Computed values

We ran HSE06 on AuAg2Zn in #123 (on the lattice of AuCu2Zn) and found that its density of states within about 0.2 eV of the Fermi level is 0.260 states/eV per atom and its mean Fermi velocity is 10.82 10⁵ m/s.
We ran r2SCAN on LaScC in Pmmn (remark: doubtful) and found that its electron-phonon coupling constant λ is 0.444 and its electrons' mean free path at 300 K is 3.220 nm.
We ran HSE06+D3 on elemental chlorine in #14 (at 4.5 GPa) (remark: without LO-TO splitting) and found that its highest zone-center phonon is 541 cm-1. Experiment gives Cl (Cmce) at ambient pressure a highest zone-centre phonon of 540 cm⁻¹ (15 K, Raman spectroscopy).
When Cd3SnS2Te2 in P3m1 (at 6 GPa) is calculated with evGW@r2SCAN, the calculated band gap is 1.07 eV.